DFT results

NaGeTaO₅ (C2/c) | HSE | atomic volume 13.0 Å³ per atom; vs observed: volume = 12.84 Å³/atom (diffraction)
CoSb (P6/mmm) | r²SCAN | atomic volume 17.0 Å³ per atom; vs observed: CoSb (P63/mmc): volume = 17.03 Å³/atom (diffraction)
Cs2PoBr6 (Fm-3m) | r2SCAN+rVV10 | atomic volume 36.5 Å³ per atom; vs observed: volume = 36.87 Å³/atom (diffraction)
ordered TaPtGa₀.₅Al₀.₅ (P4̄m2) | r²SCAN | atomic volume 18.2 Å³ per atom
PtHfGe (Pnma) | r²SCAN | atomic volume 16.8 Å³ per atom
SrTl₃Cl₅ (Cm) | r2SCAN+rVV10 | atomic volume 30.4 Å³ per atom
ordered K₁.₅Na₁.₅HTe (R3̄m) | r²SCAN | atomic volume 25.8 Å³ per atom
Y2IrIn8 (P4/mmm) | r²SCAN | atomic volume 23.5 Å³ per atom
double perovskite YNaCs₂Cl₆ | r²SCAN | atomic volume 31.0 Å³ per atom; vs observed: volume = 30.97 Å³/atom (diffraction)
Sn2Br3Cl3 (R3) | r2SCAN+rVV10 | atomic volume 29.3 Å³ per atom
PtCaH₃ (Pm3̄m) | GGA-PBE | atomic volume 10.5 Å³ per atom
Ga₂ZrLi (Fm3̄m) | GGA-PBEsol | atomic volume 16.9 Å³ per atom
In₃AgPd₂Mg₃ (P6̄2m) | GGA-PBE | atomic volume 19.7 Å³ per atom
Ba2ZnUO6 (Fm-3m) | r²SCAN | atomic volume 14.8 Å³ per atom
In5Sb4Te (I-4) | r2SCAN+rVV10 | atomic volume 36.2 Å³ per atom
ThMgCu₂Se₄ (Pm) | r²SCAN | atomic volume 23.2 Å³ per atom
BiCdCaBaAs (Cmc2₁) | HSE | atomic volume 32.2 Å³ per atom
half-Heusler TiFeTe | r²SCAN | atomic volume 16.6 Å³ per atom
Nb6PdAu (Pm-3) | DFT-LDA | atomic volume 16.8 Å³ per atom
BeUO4 (Cmcm) | r²SCAN | atomic volume 12.3 Å³ per atom
In₂Ba₃I₈ (C2) | r2SCAN+rVV10 | atomic volume 42.9 Å³ per atom
delafossite AlCuO₂ (R3̄m) | HSE | atomic volume 10.0 Å³ per atom; vs observed: volume = 10.04 Å³/atom (diffraction)
TaScO₄ (Pnc2) | r²SCAN | atomic volume 11.7 Å³ per atom
Au2O (Pn-3m) | r²SCAN | atomic volume 17.6 Å³ per atom
CaBe2Ge2-type Pt₂SrAs₂ | r2SCAN+rVV10 | atomic volume 19.8 Å³ per atom
Lu3ScSb2 (P-4m2) | GGA-PBEsol | atomic volume 24.5 Å³ per atom
ZrNiAl (P-62m) | GGA-PBEsol | atomic volume 15.6 Å³ per atom
Sc2Co2In (P4/mbm) | r²SCAN | atomic volume 17.4 Å³ per atom
Y3ScGe3 (R3c) | r²SCAN | atomic volume 23.6 Å³ per atom
ZrSc₂O₅ (P1̄) | r²SCAN | atomic volume 11.7 Å³ per atom
Al₂Te₃ (Cc) | r²SCAN | atomic volume 32.5 Å³ per atom
Ta₂CTe₂ (P3̄m1) | r2SCAN+rVV10 | atomic volume 19.7 Å³ per atom